DFT results

Crystal & Symmetry & Functional & Result & observed \\
\hline
trigonal Al$_{2}$SrC$_{2}$ & P$\bar{3}$m1 & r2SCANh & computed E$_{g}$ (direct) 2.20 eV; computed band gap with SOC 1.20 eV; ρ 3.91 g cm⁻³; energy above the lowest-energy combination of other phases -5 meV per atom & - \\
tetragonal Ba$_{3}$GeO$_{5}$ & I4/mcm & HSE & computed E$_{g}$ (direct) 4.55 eV & - \\
hexagonal LaF$_{3}$ & P6$_{3}$/mmc & HSE & computed E$_{g}$ (direct) 8.00 eV; computed band gap with SOC 7.89 eV & LaF3 (P-3c1): optical gap = 10.1 eV (295 K, synchrotron VUV absorption edge), band gap = 9.7 eV \\
Ba3SiO & R-3c & HSE & computed E$_{g}$ (direct) 0.40 eV; computed band gap with SOC 0.39 eV & Ba3SiO (orthorhombic inverse perovskite, Pnma): band gap = 0.62 eV (ceramic, 300 K, diffuse reflectance) \\
triclinic MgSiO$_{3}$ & P$\bar{1}$ & HSE & computed E$_{g}$ (direct) 6.37 eV & MgSiO3 (enstatite, Pbca): band gap = 8.8 eV (300 K, normal-incidence specular reflectance) \\
orthorhombic Sn$_{3}$O$_{4}$ & Pca2$_{1}$ & HSE & computed E$_{g}$ (direct) 1.79 eV; computed band gap with SOC 1.60 eV & Sn3O4 (phase not stated): band gap = 2.9 eV (approximate value) \\
CuPt-ordered In2AsP & R3m & HSE & computed E$_{g}$ (direct) 0.76 eV; computed band gap with SOC 0.66 eV & - \\
monoclinic BaB$_{4}$N$_{5}$H & P2$_{1}$/c & HSE & computed E$_{g}$ (direct) 3.78 eV & - \\
tetragonal Pb$_{2}$GeO$_{6}$ & P4$_{2}$/mnm & HSE & computed E$_{g}$ (direct) 0.66 eV & - \\
monoclinic Al$_{3}$H$_{4}$F$_{5}$ & C2/c & HSE & computed E$_{g}$ (direct) 6.14 eV & - \\
orthorhombic Bi$_{2}$Se$_{3}$ & - & HSE & computed E$_{g}$ (direct) 1.40 eV; computed band gap with SOC 0.84 eV & Bi2Se3 (phase not stated): band gap = 0.3 eV (bulk, approximate); Bi2Se3 (rhombohedral, R-3m): band gap = 0.3 eV (single crystal) \\
orthorhombic CdBa$_{2}$O$_{3}$ & Imm2 & HSE & computed E$_{g}$ (direct) 3.14 eV; computed band gap with SOC 2.26 eV & - \\
Sc2AlN3 & C2/m & HSE & computed E$_{g}$ (direct) 2.11 eV & - \\
Li2SrBr4 & C2/m & HSE & computed E$_{g}$ (direct) 5.80 eV & - \\
cubic PtP$_{4}$F$_{12}$ & I$\bar{4}$3m & HSE & computed E$_{g}$ (direct) 6.40 eV & - \\
AgCuIn2Te2Se2 & C2 & HSE & computed E$_{g}$ (direct) 0.78 eV; computed band gap with SOC 0.61 eV & - \\
monoclinic Co$_{2}$Mg$_{7}$O$_{9}$ & C2/m & HSE & computed E$_{g}$ (direct) 4.50 eV; ρ 4.27 g cm⁻³; energy above the lowest-energy combination of other phases 3 meV per atom & - \\
orthorhombic MgSe$_{2}$ & Pnnm & HSE & computed E$_{g}$ (direct) 2.18 eV & - \\
monoclinic Hf$_{2}$N$_{2}$Po & C2/c & HSE & computed E$_{g}$ (direct) 1.55 eV; computed band gap with SOC 1.08 eV & - \\
hexagonal HgF$_{2}$ & P6$_{3}$mc & HSE & computed E$_{g}$ (direct) 2.55 eV; computed band gap with SOC 2.24 eV & - \\
orthorhombic Ge$_{3}$I$_{4}$Br$_{2}$ & Fdd2 & HSE & computed E$_{g}$ (direct) 2.84 eV & - \\
orthorhombic Zn$_{3}$MgO$_{4}$ & Pmn2$_{1}$ & HSE & computed E$_{g}$ (direct) 3.23 eV & Mg0.25Zn0.75O (alloy, wurtzite, P63mc): band gap = 3.8 eV (film, 300 K, optical absorption) \\
monoclinic TcCrYNaO$_{6}$ & P2$_{1}$ & HSE & computed E$_{g}$ (direct) 1.60 eV; ρ 5.43 g cm⁻³; energy above the lowest-energy combination of other phases 60 meV per atom & - \\
monoclinic Ir$_{4}$CaSr$_{5}$O$_{18}$ & Pc & HSE & computed E$_{g}$ (direct) 2.27 eV & - \\